Simulation summary

* CuLiS2 in Pnnm, #58: DFT (PBEsol) a-axis length 5.843 Å, length of lattice vector b 6.521 Å, length of lattice vector c 3.359 Å, calculated density 3.493 g/cm3, mean nearest-neighbour distance 2.303 Å, minimum nearest-neighbour distance 2.223 Å
* GaB4N3P2 in R3m, #160, Al_Ga defect, substitution level 1/4: DFT (PBEsol) a-axis length 2.955 Å, length of lattice vector c 36.75 Å, mean distance between the dopant and its 3 nearest neighbours 1.824 Å, relative change in volume per atom -0.359 %
* Al2PAs in P3m1, #156, Te_As defect, substitution level 1/9: DFT (PBE) a-axis length 4.006 Å, length of lattice vector c 6.482 Å, mean distance between the dopant and its 4 nearest neighbours 2.688 Å, relative change in volume per atom 1.397 %
* AgAuNi4Sn4 in Pm: DFT-LDA a-axis length 5.240 Å, length of lattice vector b 4.213 Å, length of lattice vector c 7.311 Å, β angle of the conventional unit cell 90.04 °
* InGaPAs in C222, under -2.4% of biaxial strain in the (110) plane (on the ordered crystal's own axes): DFT (PBE) a-axis length 5.696 Å, length of lattice vector b 5.968 Å, length of lattice vector c 11.46 Å
* ilmenite-type lithium metaarsenate: DFT-LDA a-axis length 4.805 Å, length of lattice vector c 13.89 Å; vs measured: a = 4.808, c = 14.21 Å (diffraction)
* MnCdTe2 in Cmmm, #65, Bi_Te defect (next to 4 Cd and 2 Mn), substitution level 1/16: DFT (PBE) a-axis length 8.406 Å, length of lattice vector b 12.06 Å, length of lattice vector c 4.215 Å, mean distance between the dopant and its 6 nearest neighbours 3.033 Å, relative change in volume per atom 0.328 %
* GeSi3 in Cm: r2SCAN meta-GGA a-axis length 13.97 Å, length of lattice vector b 3.885 Å, length of lattice vector c 6.373 Å, β angle of the conventional unit cell 96.68 °
* In6PAs3Sb2 in P3m1, #156: DFT (PBE) a-axis length 4.064 Å, length of lattice vector c 21.05 Å
* Ge2Si3 in C2/m, #12: DFT (PBE) a-axis length 6.840 Å, length of lattice vector b 3.951 Å, length of lattice vector c 16.27 Å
* Cs6InAs3 in P21/m: DFT (PBE) a-axis length 10.83 Å, length of lattice vector b 6.466 Å, length of lattice vector c 12.46 Å; vs measured: a = 10.469, b = 6.356, c = 12.208 Å (diffraction structure determination, on the paper's own axes)
* CuAu2 in P-3m1, #164: DFT (PBEsol) (remark: doubtful) a-axis length 2.846 Å